Simulation summary

W3MoSe4S4 (space group P-6m2), holes by r²SCAN + SOC (remark: The undoped crystal's own electrons and holes change the coefficient by 10 μV/K or more up to 10¹⁹ per cm³ at 900 K, and the second set's often at heavier doping and lower temperature too. Those values hang on the gap, and on giving electrons and holes the same relaxation time. r2SCAN usually makes a gap too narrow. HSE06 gives these bands a gap of 0.95 eV) -> maximum S²σ/τ at 600 K for abs(S) ≥ 100 μV/K 8.5 ×10¹⁰ W/(m K² s), maximum S²σ/τ at 900 K for abs(S) ≥ 100 μV/K 21 ×10¹⁰ W/(m K² s)
Pnma LaScO3(001) deposited on Pm-3m SrZrO3(110) by r²SCAN+rVV10 -> interface dipole -0.45 eV
La2Cr2C3 (space group C2/m) by DFT-r2SCAN -> spin-wave velocity vsw (maximum) 58 km s⁻¹
Pm-3m TmMg(100) on Fd-3m MgAl2O4(100) by r²SCAN+rVV10 (remark: this method failed a lab check: work of separation) -> W_sep 1.97 J m⁻²
BaAl2Te4 (space group P4/nbm) by HSE06 + SOC -> ni at 900 K 1.7e+14 cm^-3
Ca3Ni3Si2 (space group Pnma), neutral Si vacancy, 4c site (0.12, 0.25, 0.89), under Si-rich conditions by DFT-r2SCAN -> E_f (unrelaxed) 2.91 eV
Sr5Cu (space group Cm) by DFT-r2SCAN -> principal component of the electric field gradient at the copper site -2.23 ×10²¹ V/m², EFG asymmetry (Cu) 0.19, abs(CQ) for Cu 11.9 MHz, highest ν_NQR(Cu) 5.97 MHz
monoclinic zirconium oxide, interstitial W atom, at the allowed chemical potentials that minimize its formation energy by r²SCAN with HSE06 band edges (remark: further charges may be stable) -> formation energy ΔEf with the Fermi level at the center of the bandgap 3.63 eV
CoPt5 (space group Cmmm) by DFT-r2SCAN -> CIELAB lightness L* 87, a* 1, CIELAB b* 1, chroma (C*ab) 1
MgPtAg (space group C2/m) by DFT-r2SCAN -> principal component of the electric field gradient at the platinum site -13.8 ×10²¹ V/m², EFG asymmetry (Pt) 0.80
IrAsSe (space group Pca2_1), 193Ir Mössbauer spectrum by DFT-r2SCAN -> quadrupole splitting ΔEQ of Ir -0.93 mm/s, principal component of the electric field gradient at the iridium site -6.01 ×10²¹ V/m², EFG asymmetry (Ir) 0.22
Sc2Fe (space group C2/m) by DFT-r2SCAN -> spin-wave velocity vsw (maximum) 34 km s⁻¹, minimum magnon velocity v_min 16 km s⁻¹
LaY2Pt2AgIn3 (space group Amm2) by DFT-r2SCAN -> principal component of the electric field gradient at the platinum site 41.7 ×10²¹ V/m², EFG asymmetry (Pt) 0.08
quartz-type boron phosphate (BPO4) by DFT-r2SCAN -> Cv (T = 50 K) 6.0 J/(mol K)
TiNb5Mn6 (space group Immm) by DFT-r2SCAN -> E_above_hull 45 meV/atom
CsHgBr2 (space group I-42m) by r²SCAN+rVV10 -> principal component of the electric field gradient at the mercury site 34.5 ×10²¹ V/m², EFG asymmetry (Hg) 0.31
Lu3B5O12 (space group Pmna), Ge on the B site, Wyckoff site 4h, x = 0, y = 0.46, z = 0.15, growth conditions giving the lowest defect formation energy by r²SCAN with HSE06 band edges (remark: further charges may be stable) -> formation energy ΔEf with the Fermi level at the center of the bandgap 1.13 eV
Co3RuAl4 (space group P4/mmm) by r²SCAN + SOC -> MAE/V 0.17 MJ/m³
Ba2NiZn2 (space group R-3m) by DFT-r2SCAN -> Drude plasma frequency 3.23 eV, Fermi velocity vF (rms) 4.09 ×10⁵ m/s, product of resistivity and mean free path 22.6 ×10⁻¹⁶ Ω m², ħω_p,min 1.30 eV, plasma frequency along the direction where it is highest 3.85 eV, resistivity–mean free path product along the best axis 16.1 ×10⁻¹⁶ Ω m²
I-42d MgSiAs2(001) on P-4m2 AlInAs2(001) [zincblende (100)], fit 2 by r²SCAN+rVV10 with dielectric-dependent hybrid r²SCAN band edges (remark: not checked against measurements) -> conduction band offset (MgSiAs2 relative to AlInAs2) 0.17 eV
Fe3Rh4Al (space group Pmmm) by r²SCAN + SOC -> Al orbital magnetic moment (spin quantization axis along c) 0.000 μ_B, orbital moment of Al for a-axis magnetisation -0.002 μ_B
HfCrAl5 (space group P4/mmm) by r²SCAN + SOC -> Cr orbital magnetic moment (spin quantization axis along c) -0.007 μ_B, orbital moment of Hf for a-axis magnetisation 0.002 μ_B, orbital moment of Cr for a-axis magnetisation 0.011 μ_B
Ba3Ru2O9 (space group R-3c) by DFT-HSE06 -> theoretical VBM–CBM gap 1.0 eV
CaTaIr2 (space group P4/mmm) by DFT-r2SCAN -> principal component of the electric field gradient at the iridium site -7.42 ×10²¹ V/m², EFG asymmetry (Ir) 0.00
double perovskite Ba2YSbO6, Y vacancy by r²SCAN with HSE06 band edges -> zero-phonon line energy E_ZPL for capture of an electron by the defect with charge -2 4.46 eV, lattice relaxation energy for electron capture by the -2 charge state 1.05 eV, ⟨ħω⟩ (e⁻ capture, initial q = -2) 51 meV, lower bound on the HR factor for electron capture at charge -2 20.8, configuration-coordinate crossing-point barrier for electron capture by the -2 charge state 2.76 eV, PL peak position for radiative electron capture by the -2 charge state 3.41 eV
KMnTc2O8 (space group P-3m1) by DFT-r2SCAN -> spin-wave exchange stiffness D 126 meV Å², Aex 1.0 pJ/m
LaAuZn2In (space group I-4m2) by DFT-r2SCAN -> abs(CQ) for Au 125 MHz, highest ν_NQR(Au) 62.7 MHz, EFG asymmetry (Zn) 0.36
Bi4Ta2O11 (space group P-1), neutral Ta vacancy, 2i site at (0.41, 0.2, 0.69), Ta-rich conditions by DFT-r2SCAN -> E_f (unrelaxed) 20.18 eV
Ni6RhCu (space group Fmmm) by r²SCAN + SOC -> Rh orbital moment for magnetization along the b axis 0.065 μ_B, Cu orbital moment for magnetization along the b axis 0.004 μ_B, orbital moment of Rh for a-axis magnetisation 0.060 μ_B, orbital moment of Cu for a-axis magnetisation 0.005 μ_B
Ca4PtGe3 (space group Pmm2) by DFT-r2SCAN -> principal component of the electric field gradient at the platinum site 13.0 ×10²¹ V/m², EFG asymmetry (Pt) 0.63
Ba4Ga2O7 (space group P2_1/c), F on the O site, Wyckoff 4e, fractional coordinates (0.01, 0.66, 0.18), defect formation energy minimized over allowed chemical potentials by r²SCAN with HSE06 band edges -> formation energy ΔEf with the Fermi level at the center of the bandgap 0.25 eV
Cu2In2SeS3 (space group C2) by GW (G₀W₀@HSE06) -> theoretical VBM–CBM gap 1.4 eV; vs measured: CuInSe0.5S1.5 (alloy, I-42d): band gap 1.33 eV (film, 295 K, optical transmission)